Computed values

Within optB88-vdW, NiSn₄ [I4/mmm] (+1.2% equibiaxial strain in (001)) is found to have a volume of 25.0 A^3/atom.
Within WC, Tl₂SiCl₆ [Fm3̄m] is found to have a volume of 24.4 A^3/atom.
Within hybrid DFT (HSE06), Cs₂LiScCl₆ [Fm3̄m] (P = 1 GPa) is found to have a volume of 26.5 A^3/atom. In experiments on Cs2LiScCl6 (R-3m) at ambient pressure, the volume is 27.66 Å³/atom (diffraction).
MgZn₃S₂Se₂ [R3̄m] was studied in DFT (r2SCAN), where its volume equals 17.9 A^3/atom.
Fe₂GaB₂ [P2/m] was studied in SevenNet-l3i5 (machine-learned potential), where its volume equals 9.7 A^3/atom.
Within HISS, ZrCrGe [I4/mmm] is found to have a volume of 16.0 A^3/atom.
Within DFT (PBEsol), ordered Hf₀.₂₅Ti₀.₇₅O₂ [P2/m] is found to have a volume of 10.8 A^3/atom.
Ti2TaMo3 [Cmmm] was studied in hybrid DFT (HSE06), where its volume equals 15.9 A^3/atom.
Within DFT (r2SCAN), CdTiRuIr [Imm2] is found to have a volume of 15.4 A^3/atom.
Within PBEsol+D3, B2AsSb [R3m] is found to have a volume of 15.5 A^3/atom.
Within hybrid DFT (HSE06), MgY₃N [Pm3̄m] (-3% equibiaxial strain in (001)) is found to have a volume of 22.4 A^3/atom.
V₄Pd [Fmmm] was studied in HSE03, where its volume equals 13.5 A^3/atom.
Within DFT (r2SCAN), W3Ru [Immm] is found to have a volume of 15.4 A^3/atom.
Within PET-OMAD-S (machine-learned potential), CsNa2ScCl6 [R3] is found to have a volume of 28.0 A^3/atom.
ZnSiAs₂ [R3m] (P = 4.5 GPa) was studied in DFT (r2SCAN), where its volume equals 20.6 A^3/atom.
Within MACE-MPA-0 (machine-learned potential), MoRu₂ [C2/c] is found to have a volume of 14.5 A^3/atom.